With optB88-vdW, we obtain for AlGaS4Zn in I-4 (at 1 GPa) a theoretical bandgap of 3.15 eV.
Calculations on Ca2LuO6Sb in C2/m with PBE0 yield a theoretical bandgap of 6.20 eV.
With HSE12, we obtain for O12Pb3SrTi4 in Amm2 a theoretical bandgap of 3.43 eV.
With r2SCAN+D3(BJ), we obtain for Cs2O7U2 in C2/m (+1.5% biaxial strain in the (001) plane) a theoretical bandgap of 1.94 eV.
With DFT-LDA, we obtain for AgCa2Ge2 in C2/m (on the lattice of Ca2CuGe2) a theoretical bandgap of 0.00 eV.
With M05-2X, we obtain for AuGaS2 in P42/m (on the lattice of AuAlS2) a theoretical bandgap of 6.56 eV.
Calculations on rhombohedral Al4C3 (+1.12% shear strain between [0001] and [11-20]) with GGA-PBEsol yield a theoretical bandgap of 1.22 eV. Measurements on unstrained Al4C3 (R-3m) find a band gap of 2.3 eV (single crystal, optical absorption).
With GGA-PBEsol, we obtain for AlGeNi in F-43m a theoretical bandgap of 0.00 eV.
Calculations on Hf4InPt4Sb2Tl in I-4 with GGA-PBEsol yield a theoretical bandgap of 0.85 eV.
With HSE, we obtain for Bi2Te3O10 in C2/c a theoretical bandgap of 4.00 eV.
With RS-DDH, we obtain for C6H10Cl4N4Ni in P-1 (on the lattice of C6H10Cl4N4Pt) a theoretical bandgap of 5.51 eV.
With PBEsol+DMFT, we obtain for Mg4MnCd3S4Te4 in Cm (+4.5% uniaxial strain along [010], other dimensions held) a theoretical bandgap of 1.85 eV.
With GGA-PBEsol, we obtain for Ba2MnS6U in Fm-3m (remark: doubtful: the gap is so narrow that the bands may be crossed or inverted) a theoretical bandgap of 0.12 eV.
Calculations on Ge5Sn2Te7 in R-3m with sX-LDA yield a theoretical bandgap of 0.31 eV.
With PBE0, we obtain for As2Ga3P in I-4m2 a theoretical bandgap of 2.22 eV.
Calculations on BaHfS4Sr in Cmcm with HISS yield a theoretical bandgap of 1.91 eV.